At the r2SCAN+rVV10 level, BaZn(CO3)F2 [P63/m] shows an E_f of -2.62 eV/atom. At the r2SCAN+rVV10 level, Cs2BeMn2Se4 [P42/nnm] shows an average volume per atom of 28.1 Å3/atom. At the r2SCAN+rVV10 level, orthorhombic As4Ba2BeLi2 [Ibam] shows a crystallographic density Dx of 4.93 g/cm3 and a cohesive energy per atom of 3.55 eV/atom. According to r2SCAN+rVV10, orthorhombic chromium antimony triselenide (CrSbSe3) [Pnma] has a crystallographic density Dx of 5.81 g/cm3 and a cohesive energy per atom of 3.52 eV/atom. At the the RPA on formation and cohesion (on PBEsol's orbitals) level, ZrNiB4 [Cmmm] (remark: from hcp Zr) shows a ΔEf^RPA of -0.58 eV/atom. At the r²SCAN level, orthorhombic AgAuC2N2 [Immm] shows a crystallographic density Dx of 5.77 g/cm3, an energy above the convex hull of competing phases of 402 meV per atom and a cohesive energy per atom of 4.81 eV/atom. According to r2SCAN+rVV10, tetragonal AgAuI2 [I-42d] has a magnetization M of 0.00 μB/atom. Measurements on AuLaSb2 (P4/nmm) find a band gap of 0 eV (a metal, no gap). According to HSE06, tetragonal AuLaSb2 [P4/nmm] has a computed VBM–CBM gap of 0.00 eV.